Computed values

Formula; Space group; Case; Theory; Remark; Result; experiment
CsKSeF6; P312; neutral native Cs interstitial, supercell of 27 atoms; PBEsol; -; "total magnetization of the cell 1 Bohr magnetons; largest local spin magnetic moment μ_spin 0.094 Bohr magnetons"; -
calcium orthostannate; Pbam; Gd at the Ca position, sublattice concentration 1/8; r²SCAN; doubtful; "total magnetization of the cell 6.985 Bohr magnetons; largest local spin magnetic moment μ_spin 6.755 Bohr magnetons"; -
WPt6Ni; P4/mmm; -; PBEsol; -; "average DOS within approximately ±0.4 eV of the Fermi level 1.084 states/eV per atom; spin polarization ratio near the Fermi energy -13.78 %; largest local spin magnetic moment μ_spin 0.394 Bohr magnetons"; -
Pd3Ni7; P-6m2; -; mBEEF; -; "average DOS within approximately ±0.4 eV of the Fermi level 0.980 states/eV per atom; spin polarization ratio near the Fermi energy -53.41 %; largest local spin magnetic moment μ_spin 0.995 Bohr magnetons"; -
MgPd2Cu; -; slab model of the (110) surface, approx. thickness 11 Å, Au instead of the outermost Cu; HSE06; -; theoretical energy band gap 0.00 eV; -
Sr3SiO; Imma; -; MACE-MPA-0 (machine-learned potential); -; atomic volume 25.6 Å³ per atom; Sr3SiO (Pnma): volume 25.54 Å³/atom (diffraction)
Mg2CdZnTe4; Cm; -; MACE-MPA-0 (machine-learned potential); -; "VRH shear modulus G 13.77 GPa; aggregate Young's modulus Y (VRH) 36.68 GPa; highest Γ-point phonon frequency of the simulation cell 241.9 1/cm; excess enthalpy over a mechanical mixture of Cm Cd3ZnTe4 and Cm Mg3ZnTe4 6.489 meV per atom; Poisson's ratio (Voigt–Reuss–Hill average) 0.332; longitudinal sound velocity vl (polycrystalline) 3.490 km s⁻¹"; -
Zr2TiPd2Ni2As4; P1; neutral antisite As on the Ni sublattice (site 1 of 2), supercell of 33 atoms; HSE06; -; theoretical energy gap between occupied and unoccupied states 0.000 eV; -
KRb3CdP2; R3m; -; PBEsol; -; atomic volume 38.2 Å³ per atom; -
Sr2TcO4; I4/mmm; -; r²SCAN; -; "unit cell dimension a 3.850 angstrom; unit-cell edge length c 12.95 angstrom; ρ_calc 5.835 g/cm^3; average nearest-neighbor distance ⟨dNN⟩ 2.124 angstrom; shortest interatomic distance 1.925 angstrom"; a = 3.902, c = 12.72 Å (X-ray powder diffraction)
NbPtSi; Pnma; (001) face, d_slab = 7.4 Å; r²SCAN+rVV10; -; average DOS within approximately ±0.2 eV of the Fermi level 0.693 states/eV per atom; -
Ca2Cu3Zn; Fmmm; Zr at the Ca position (next to 10 Cu and 2 Zn), sublattice concentration 1/12; r²SCAN; -; average DOS within approximately ±0.4 eV of the Fermi level 0.515 states/eV per atom; -
Hg3S2Te; Cc; (010) face, d_slab = 19.4 Å; HSEsol; -; ionization energy 5.69 eV; -
beta-nickel monoaluminide; -; -; PBEsol; -; average DOS within approximately ±0.4 eV of the Fermi level 0.447 states/eV per atom; -
Ru5Pt3Al8; Pm-3m; -; PBEsol; -; formation energy -0.88 eV/atom; -
Zr4S3OH4Br4; R3m; -; rMS-RPBEl; doubtful: it includes the strain energy of another functional's geometry; excess enthalpy over a mechanical mixture of R3m ZrSHBr and R3m ZrOHBr -3.965 meV per atom; -